{"compound": "hexagonal diamond Si", "system": "-2.25% biaxial strain in the (0001) plane", "experimental value": "unstrained Si (4-layer polytype, P63/mmc): highest zone-centre phonon 516 cm⁻¹ (powder, Raman at room temperature)", "method": "DFT-PBEsol", "remark": "without LO-TO splitting", "highest zone-center phonon [cm⁻¹]": 524}
{"compound": "tetragonal Mo2Co", "space_group": "I4/mcm", "method": "SevenNet-0 (machine-learned potential)", "formation energy [eV per atom]": -0.03}
{"compound": "SnGe3Si2N8", "space_group": "Pm", "system": "-0.8% uniaxial strain along [010]", "method": "SevenNet-0 (machine-learned potential)", "energy relative to the unstrained cell [meV/atom]": 0.812, "uniaxial stress, positive in tension [GPa]": -2.538}
{"compound": "SiSSe", "space_group": "P3m1", "method": "optB88-vdW", "shear modulus (Hill average) [GPa]": 27.79, "Young's modulus (Hill average) [GPa]": 68.65, "elastic constant C11 [GPa]": 166.8, "elastic constant C12 [GPa]": 41.45, "elastic constant C13 [GPa]": 10.72}
{"compound": "monoclinic PdNiGe2", "space_group": "P21/m", "system": "-1.5% biaxial strain in the (001) plane", "method": "DFT (LDA)", "volume [Å³ per atom]": 14.0}
{"compound": "As2Se3", "system": "sheet", "method": "RPBE+D3", "electron affinity [eV]": 4.37}
{"compound": "Ruddlesden-Popper Ba2ZrO4", "space_group": "I4/mmm", "method": "DFT-PBE", "shear modulus (Hill average) [GPa]": 56.64, "Young's modulus (Hill average) [GPa]": 144.3, "elastic constant C11 [GPa]": 207.2, "elastic constant C12 [GPa]": 52.51, "elastic constant C13 [GPa]": 64.04}
{"compound": "tetragonal SnS2", "space_group": "I-42d", "experimental value": "SnS2 (P-3m1): smallest direct gap 2.88 eV (optical measurement)", "method": "DFT (r2SCAN)", "calculated smallest direct gap [eV]": 2.080}